Computed values

Q: What does DFT-PBEsol give for strontium uranium silver sulfide (Sr2UAg2S5) (No. 12)?
A: The volume is 22.6 Å³ per atom.

Task: estimate the DFT-PBEsol result for Sc5CuSe5S3 (Cm).
Answer: volume 22.3 Å³ per atom

Task: estimate the DFT-PBEsol result for Ca4MnCu5Ni2As8 (No. 121).
Answer: volume 17.0 Å³ per atom

Q: What does r2SCAN+rVV10 give for tantalum molybdenum carbide (TaMo2C2) (No. 12)?
A: The volume is 11.9 Å³ per atom.

Task: estimate the DFT (r2SCAN) result for CrIr5 intermetallic (No. 38).
Answer: volume 13.8 Å³ per atom

As measured, GeS2 (I-42d) has a volume of 22.88 Å³/atom (diffraction).
Task: estimate the r2SCAN+D3(BJ) result for GeS2 (No. 14).
Answer: volume 24.3 Å³ per atom

Q: What does PBEsol+U give for LaCrCl2F4 (No. 139)?
A: The volume is 22.6 Å³ per atom.

Task: estimate the DFT-PBEsol result for Pd6CuAl2 intermetallic (No. 69).
Answer: volume 13.9 Å³ per atom